La2SSe2 (P-6m2), -1% biaxial strain in the (10-10) plane; PET-OMat-S+D3(BJ) (machine-learned potential); volume: 33.6 Å³/atom
cubic Al3RhN (Pm-3m, No. 221); PBEsol; volume: 12.2 Å³/atom
monoclinic AlB5N3P3 (Cm, No. 8), -1.6% biaxial strain in the (001) plane; PBE+D3(BJ); volume: 11.6 Å³/atom
cubic antimony trioxide; rev-vdW-DF2; volume: 17.1 Å³/atom; vs experimental value: volume 17.34 Å³/atom (diffraction)
rock-salt SiC (Fm-3m), +3.6% uniaxial strain along [111]; PBEsol; volume: 8.6 Å³/atom; vs experimental value: unstrained SiC (R3m): volume 10.36 Å³/atom (diffraction)
rhombohedral CdVSb2 (R3m, No. 160); PBEsol; volume: 26.3 Å³/atom
monoclinic TiWO5 (Pm, No. 6), at 5 GPa; PBEsol; volume: 11.5 Å³/atom
Ga3AlO6 (Cm); MACE-MPA-0+D3(BJ) (machine-learned potential); volume: 10.5 Å³/atom
rhombohedral CdHgSe2 (R3m, No. 160); LDA; volume: 27.8 Å³/atom
rock-salt indium nitride; PBEsol; volume: 12.6 Å³/atom; vs experimental value: InN (P63mc): volume 15.39 Å³/atom (diffraction)
hexagonal Ta2NbN3 (P-6, No. 174); r²SCAN; volume: 11.4 Å³/atom
LaIn2N3 (P-3m1), P3m1 order with 33% unlike pairs; PBEsol; volume: 14.3 Å³/atom